Simulation summary

ScMnC2 in P4/nmm | mBEEF (remark: doubtful) | formation energy -0.27 eV per atom
Al4CuCo2Ni in R-3m | r²SCAN | formation energy -0.48 eV per atom
RbAsBr4 in C2 | SevenNet-l3i5 (machine-learned potential) | formation energy -0.99 eV per atom
Co12Mo2WNb in P-6m2 | SCAN+rVV10 (remark: doubtful: it includes the strain energy of another functional's geometry) | formation energy 0.03 eV per atom
Ga2Y3SiGe in Cm | DFT-LDA (remark: doubtful: it includes the strain energy of another functional's geometry) | formation energy -0.80 eV per atom
HfCo4Ge6 in I-42m | rVV10 (remark: doubtful: it includes the strain energy of another functional's geometry) | formation energy -0.19 eV per atom
CdAg2GeSSe3 in Amm2 | r²SCAN | formation energy -0.38 eV per atom
Ga5AlN4Sb2 in P3m1 | PET-OMAD-S (machine-learned potential) | formation energy -0.36 eV per atom
VTaGe in P-62m | MS-B86bl (remark: doubtful: it includes the strain energy of another functional's geometry) | formation energy -0.42 eV per atom
PuSe (plutonium monoselenide) in Pm-3m | BLYP | formation energy -1.44 eV per atom
Zn2Mg2SrBaN4 in Amm2 | PET-MAD-S 1.6 (machine-learned potential) | formation energy -0.37 eV per atom
Ga2CuRh4Fe in P4/mmm | PET-OMat-S (machine-learned potential) | formation energy -0.40 eV per atom
Ni3PtCo2Fe4 in Amm2 | r²SCAN | formation energy -0.11 eV per atom
MnIrCoGe in F-43m | PET-OMat-S (machine-learned potential) | formation energy -0.24 eV per atom
Hf2Zn3Al3 in Pmmm | MS0 (remark: doubtful: it includes the strain energy of another functional's geometry) | formation energy -0.39 eV per atom [expt.: Hf2Zn3Al3 (alloy, Pm-3m): formation enthalpy = -360.8 kJ/mol (300 K, direct drop calorimetry)]
Sn3W2S3Se7 in P3m1 | MS-B86bl (remark: doubtful: it includes the strain energy of another functional's geometry) | formation energy -0.16 eV per atom